HSE06 predicts that AuCu3-type In₃Yb has a T_D of 201 K.
r²SCAN0 gives CuInTe2 in I-42d a T_D of 209 K. Experiment gives it a Debye temperature of 195 K (chalcopyrite).
HSE06 predicts that Ba4Ag3Ge20 in Pm-3n (remark: perhaps far from converged in the k-mesh) has a T_D of 238 K. When it is measured, the Debye temperature is 240 K (type-I clathrate, diffraction, single-crystal XRD ADPs).
HSE06 predicts that Sr in Fm-3m has a T_D of 116 K. When Sr (Fm-3m) is measured, the Debye temperature is 148 K (fcc).
PBE0 gives tetragonal TlInTe2 in I4/mcm a T_D of 137 K. In experiments on TlInTe2 (I4/mcm), the Debye temperature is 148 K (TlSe type).
HSEsol predicts that hcp Re has a T_D of 420 K. Measurements on it find a Debye temperature of 430 K (calorimetric, low-temperature limit).
r²SCAN0 gives EuZn2P2 in P-3m1 a T_D of 364 K.
HSE06 predicts that B₂CNi₂Tm in I4/mmm has a T_D of 457 K. Experimentally, B2CNi2Tm (phase not stated) has a Debye temperature of 320 K (1.5 to 400 K, calorimetric, specific heat).
HSEsol gives rock-salt ClK in Fm-3m a T_D of 240 K. In experiments on it, the Debye temperature is 230 K (low-temperature value).
HSE06 gives AuGeY in P6₃mc a T_D of 291 K. Measurements on it find a Debye temperature of 289 K (calorimetric, T^3 term of the low-temperature specific heat).
r²SCANh gives rhombohedral S in R-3 a T_D of 167 K. In experiments on S (α, orthorhombic, Fddd), the Debye temperature is 527 K (298 K).
B3LYP gives pyrochlore Cd₂O₇Re₂ a T_D of 461 K. Measurements on Cd2O7Re2 (Fd-3m) find a Debye temperature of 458 K.
HSE06 gives perovskite KO₃Ta a T_D of 625 K. As measured, it has a Debye temperature of 594 K (cubic perovskite, from elastic constants).
PBE0 predicts that O₇V₄ in P-1 has a T_D of 706 K. As measured, O7V4 (P-1) has a Debye temperature of 729 K.
PBE0 predicts that corundum-type Ti2O3 in R-3c has a T_D of 632 K. As measured, Ti2O3 (R-3c) has a Debye temperature of 691.7 K (α-Al2O3 type (trigonal), single crystal, 296 K, from elastic constants, from Hill average moduli, ultrasonic pulse).
HSEsol predicts that scheelite-type MoO₄Sr has a T_D of 377 K. In experiments on it, the Debye temperature is 252 K (scheelite, from elastic constants).